(100) Ga₂AlAs₂Sb surface (space group I4̄m2), 8.4 Å thin film by HSE06 hybrid DFT → computed direct gap Eg,dir 1.520 eV
calcite-type AlBO₃, substitutional Ge on the B site (GeB), sublattice concentration 1/8 by vdW-DF2 → computed widest gap in the density of states around EF 3.407 eV, computed energy gap between occupied and unoccupied states 0.497 eV
stishovite (SiO₂) (space group P4₂/mnm), (100) facet, 6.3 Å thin film by DFT (PBE) (remark: doubtful: it includes the strain energy of another functional's geometry) → surface formation energy 0.97 J/m²; vs observed: SiO2 (amorphous): mean surface energy 0.27 J/m² (surface enthalpy)
CdZnSnGeO₆ (space group R3) by DFT (PBEsol) → harmonic mean of the directional hole effective masses 2.931 mₑ
(101) Cs₂SnBr₂I₄ surface (space group I4/mmm), 20.5 Å thin film by DFT (PBE) → surface formation energy 0.04 J/m²
Al10Sb5PAs4 (space group P1) by HSE06@PBE → computed widest gap in the density of states around EF 1.642 eV, computed energy gap between occupied and unoccupied states 1.642 eV
In₃AlGa₂N₆ (space group P31m) by DFT (PBE) → crystal density 6.017 g/cm³, ⟨dNN⟩ 1.986 Å, unit-cell edge length a 5.850 Å, lattice parameter c 5.540 Å, avg. distance from Ga to its 4 NNs 2.034 Å, avg. distance from Al to its 4 NNs 1.954 Å
YMoSe3 (space group P3m1) by PET-OMat-S (machine-learned potential) (remark: doubtful: it includes the strain energy of another functional's geometry) → E_f -0.75 eV per atom
Ca3GaAl2Sb (space group Imm2), (100) surface, 6.5 Å film by DFT (PBE) → work function 3.53 eV
LN-type ZnSnO₃, substitutional Al on the Sn site (AlSn), sublattice concentration 1/8 by DFT (PBEsol) → computed widest gap in the density of states around EF 1.442 eV, computed energy gap between occupied and unoccupied states 0.000 eV; vs observed: undoped ZnSnO3 (R3c): band gap 3.4 eV
ε-InSe (space group P6̄m2), 2D slab, 3 monolayers by PBE0@PBE → computed VBM–CBM gap 1.88 eV; vs observed: InSe (P-6m2): optical gap 1.9 eV (film, 2 layers, 300 K, photoluminescence)
LaAgPb5 (space group P4/mmm), Zr substituting for La, 1 in 4 by DFT (PBEsol) → electronic DOS in a window of about ±0.4 eV centered on the Fermi energy 0.560 states/eV per atom
KRbSn₂O₃ (space group R3̄m), neutral missing K atom (VK), 28-atom supercell, elemental reference states by DFT-LDA (remark: doubtful: it includes the strain energy of another functional's geometry) → E_f 2.94 eV
Ti₃AlN₄ (space group P4̄3m), neutral missing N atom (VN), 32-atom simulation cell by DFT (PBEsol) → electronic DOS in a window of about ±0.4 eV centered on the Fermi energy 0.564 states/eV per atom
(010) MgCdZn₂Te₄ surface (space group Cm), 11.2 Å thin film by WC → conduction band minimum below the vacuum level 3.76 eV
ZnS (space group Imm2), substitutional P on the S site (PS), doped with 25% phosphorus and biaxially strained by +0.75% in the (110) plane by DFT (PBEsol) → unit-cell edge length a 3.765 Å, unit cell dimension b 3.818 Å, lattice parameter c 5.399 Å, average bond length at the dopant site (4 nearest neighbors) 2.305 Å, volumetric strain based on volume per atom -0.087 %
TaPbSe2 (space group P-6m2), (11-20) surface, 6.8 Å film by AM05 → work function 4.12 eV
(010) Si₂GeN₄ surface (space group P2₁/m), 4.4 Å thin film by DFT (PBEsol) → computed VBM–CBM gap 0.70 eV
Y₃ScO₆ (space group R3), substitutional Cd on the Y site (CdY) (site 3 of 3), sublattice concentration 1/9 by DFT (PBE) → net μ_spin per cell 1 μ_B, largest atomic spin magnetic moment 0.115 μ_B
(0001) β-Ge₃N₄ surface (space group P6₃/m), 4.7 Å thin film by PBE+D3(BJ) → E_vac − E_VBM 6.10 eV
(100) SnSiO₄ surface (space group Pmn2₁), 8.9 Å thin film by DFT (PBEsol) → ⟨dNN⟩ 1.813 Å, slab thickness d between the centres of the outermost atoms 8.242 Å, shortest nearest-neighbor distance 1.643 Å
(101̄0) ScHfSi surface (space group P6₃/mmc), 8.1 Å thin film by DFT (PBE) → work function 3.25 eV
Hf₂S (space group P6₃/mmc), neutral native S interstitial (Sᵢ), 24-atom simulation cell by DFT (PBE) → largest host-atom relaxation distance 0.154 Å
1T-SnSe₂ (space group P3̄m1), 2D slab, 3 monolayers by HSEsol → conduction band minimum below the vacuum level 5.23 eV; vs observed: SnSe2 (P-3m1): electron affinity 5.18 eV (n-type)